Calculated properties

Formula	Symmetry	Case	Theory	Remark	Calculated energy gap [eV]	experimental value
MgCd6SeTe6	R3m	-	HSE06 hybrid DFT	-	1.57	-
V₅NbHf₂S₁₂	No. 1	(001) biaxial strain, ε = +3.6%	r²SCAN+rVV10	-	0.64	-
Cd₂Mg₂Se₃S	No. 1	-	DFT (PBEsol)	doubtful: two programs disagree under PBEsol	1.23	-
InGaAlAs3	P3m1	-3% uniaxial strain along [0001]	DFT-LDA	-	0.27	-
AuNO₂F₆	No. 10	-	B3LYP	-	4.32	-
ordered MgSe₀.₅Te₀.₅	No. 122	pressurized to 6 GPa	DFT (PBEsol)	-	2.64	-
AgScBaS₂Se	No. 63	-	RS-DDH	-	2.06	-
AuAgPd₂Sc₂	No. 38	-	r²SCAN+SOC	-	0.00	-
Cd2SnS4	I-42m	-	r²SCAN50	-	5.15	-
SnSi2	I-4m2	+1% biaxial strain in the (001) plane	B3LYP	-	1.46	-
AlInPSb	Cm	-	GW (G0W0 from HSE06)	-	1.54	-
Cu₂GeSSe₂	No. 36	-	mBEEF	-	0.31	-
ScTi2N	Cmmm	-	HSE06 hybrid DFT	-	0.00	-
Zn₅CaO₆	No. 157	-	HSE06 hybrid DFT	-	2.93	-
Y₂CaO₄	No. 63	-	RS-DDH	-	5.63	-
BeS	No. 166	-	r²SCANh	-	4.41	BeS (F-43m): band gap 5.5 eV
AuBa₂As	No. 225	lattice parameters set to Ba₂AuSb values	HISS+SOC	-	1.00	-
SnGeSi6	Pmm2	-	GLLB-SC	-	0.55	-
ZnBeSe₂	No. 160	-	HSE06 hybrid DFT	-	3.38	-
MnAgO₂	No. 13	-	HSE06 hybrid DFT	-	0.00	MnAgO2 (C2/m): band gap 1.43 eV (powder, indirect optical transition)
In2GaF5	I4mm	+2% uniaxial strain along [110], other dimensions held	GW (G0W0 from r²SCAN)	-	4.96	-
ICl	No. 14	-	DFT-LDA	-	1.17	-
TeSe₂	No. 12	ε_[001] = +2%, uniaxial	optB86b-vdW	doubtful: it relaxed to a cell whose proportions differ from the given one's by over 8%	0.00	-
VHf₃P₄	No. 156	-	TM	-	0.00	-